{"compound": "cubic ordered AuIn₁.₂₅Ga₀.₇₅", "space_group": "P-43m, no. 215", "method": "MACE-MPA-0 (machine-learned potential)", "G_VRH [GPa]": 14.06, "Young's modulus (Voigt–Reuss–Hill average) [GPa]": 38.97, "stiffness matrix element C11 [GPa]": 73.81, "stiffness matrix element C12 [GPa]": 48.55, "stiffness matrix element C44 [GPa]": 15.10, "Poisson's ratio from the Hill-averaged bulk and shear moduli": 0.386}
{"compound": "orthorhombic MnCoTiO₄", "space_group": "Cmcm, no. 63", "method": "r2SCAN", "net magnetization [μB per atom]": 0.28}
{"compound": "trigonal TiMoC", "space_group": "P3m1, no. 156", "system": "+0.5% uniaxial strain along [0001]", "method": "PBE", "V/N [Å³/atom]": 12.8}
{"compound": "trigonal WSTe", "space_group": "P-3m1, no. 164", "system": "-0.75% biaxial strain in the (0001) plane", "method": "PBE+D3(BJ)", "minimum optical phonon frequency ω_min at the Γ point (imaginary modes negative) [1/cm]": 28.21}
{"compound": "IrV3O8", "space_group": "C2/m", "method": "BLYP", "average DOS within approximately ±0.4 eV of the Fermi level [states/eV per atom]": 0.481, "spin polarisation of the electronic states near the Fermi level [%]": 60.29, "largest atomic spin magnetic moment [μ_B]": 0.744}
{"compound": "monoclinic GeZr₂O₆", "space_group": "C2, no. 5", "method": "PBE", "V/N [Å³/atom]": 21.4}
{"compound": "hexagonal YMn₃Nb₃Ge₆", "space_group": "P6mm, no. 183", "method": "PBEsol", "net magnetization [μB per atom]": 0.45}
{"compound": "monoclinic TiPdNi₂Si₄", "space_group": "Pm, no. 6", "system": "-3% biaxial strain in the (001) plane, other dimensions held", "method": "LDA", "mean NN distance [Å]": 2.321, "smallest first-neighbour distance of titanium [Å]": 2.449, "longest Ti–neighbour distance in the first coordination sphere [Å]": 2.865}
{"compound": "SnSi4Ge5", "space_group": "Cm", "system": "+1.2% biaxial strain in the (010) plane", "method": "PBE", "V/N [Å³/atom]": 23.9}
{"compound": "tetragonal LuAgS₂", "space_group": "I4₁/amd, no. 141", "system": "+1.6% biaxial strain in the (100) plane", "method": "HSE06@PBE", "calculated minimum direct energy gap [eV]": 3.045}
{"compound": "tetragonal Ca₄CBr₄", "space_group": "I4/mmm, no. 139", "method": "r2SCAN", "m_e* [m₀]": 0.22}
{"compound": "orthorhombic ordered ZnS₀.₆Se₀.₂Te₀.₂", "space_group": "Imm2, no. 44", "method": "MACE-MPA-0 (machine-learned potential)", "E_form [eV/atom]": -0.69}
{"compound": "orthorhombic Mn₂PtNi₅", "space_group": "Cmmm, no. 65", "method": "MACE-MPA-0 (machine-learned potential)", "minimum optical phonon frequency ω_min at the Γ point (imaginary modes negative) [1/cm]": 127.6}
{"compound": "L11 NiCu", "system": "+1% biaxial strain in the (0001) plane", "method": "WC", "remark": "doubtful", "average DOS within approximately ±0.2 eV of the Fermi level [states/eV per atom]": 0.873}
{"compound": "tetragonal SrPbHf₂O₆", "space_group": "P4/mmm, no. 123", "method": "MACE-MPA-0 (machine-learned potential)", "G_VRH [GPa]": 90.25, "Young's modulus (Voigt–Reuss–Hill average) [GPa]": 229.7, "stiffness matrix element C11 [GPa]": 324.8, "stiffness matrix element C12 [GPa]": 92.88, "stiffness matrix element C13 [GPa]": 89.63, "stiffness matrix element C33 [GPa]": 320.0}
{"compound": "trigonal ordered Mo₀.₅W₀.₅S₀.₅Se₁.₅", "space_group": "P3m1, no. 156", "system": "+1.5% uniaxial strain along [0001]", "method": "GFN1-xTB (tight binding)", "remark": "doubtful: it relaxed to a cell whose proportions differ from the given one's by over 8%", "V/N [Å³/atom]": 19.0}
{"compound": "h-boron nitride", "space_group": "P6₃/mmc, no. 194", "system": "-0.75% biaxial strain in the (0001) plane", "method": "GW (G0W0 from PBE)", "calculated minimum direct energy gap [eV]": 5.042, "observed": "BN (hexagonal layered, P63/mmc): smallest direct gap = 6.36 eV (film, 300 K, photocurrent excitation spectroscopy)"}
{"compound": "orthorhombic Y₃CuAg₂Mg₃", "space_group": "Amm2, no. 38", "method": "r2SCAN", "E_form [eV/atom]": -0.07}
{"compound": "cubic Pb₂TiSnO₆", "space_group": "Fm-3m, no. 225", "method": "GW (G0W0 from PBE)", "calculated bandgap [eV]": 3.79}
{"compound": "hexagonal ZrN (zirconium(III) nitride)", "space_group": "P6₃/mmc, no. 194", "method": "PET-OMat-S (machine-learned potential)", "minimum optical phonon frequency ω_min at the Γ point (imaginary modes negative) [1/cm]": 166.2}
{"compound": "rhombohedral AlB₅N₆", "space_group": "R32, no. 155", "method": "MACE-MPA-0+D3(BJ) (machine-learned potential)", "V/N [Å³/atom]": 9.3}
{"compound": "rhombohedral ordered Cd₀.₄Zn₀.₆S₀.₆Se₀.₄", "space_group": "R3m, no. 160", "system": "-1.5% uniaxial strain along [0001]", "method": "r²SCANh", "calculated minimum direct energy gap [eV]": 2.415}
{"compound": "NiAs-type BaO", "space_group": "P63/mmc", "system": "-0.5% biaxial strain in the (0001) plane", "method": "PBE", "minimum optical phonon frequency ω_min at the Γ point (imaginary modes negative) [1/cm]": 75.90, "direction-averaged optical dielectric constant": 4.505, "orientationally averaged refractive index in the long-wavelength limit": 2.122, "birefringence Δn (n_e − n_o)": 0.062, "observed": "unstrained BaO (Fm-3m): electronic permittivity = 3.9 (from n squared); unstrained BaO (cubic, Fm-3m): refractive index = 1.9841 (single crystal, at 589 nm, 298 K)"}
{"compound": "rhombohedral AuVO₂", "space_group": "R-3m, no. 166", "method": "PET-OMat-S (machine-learned potential)", "minimum optical phonon frequency ω_min at the Γ point (imaginary modes negative) [1/cm]": 13.15}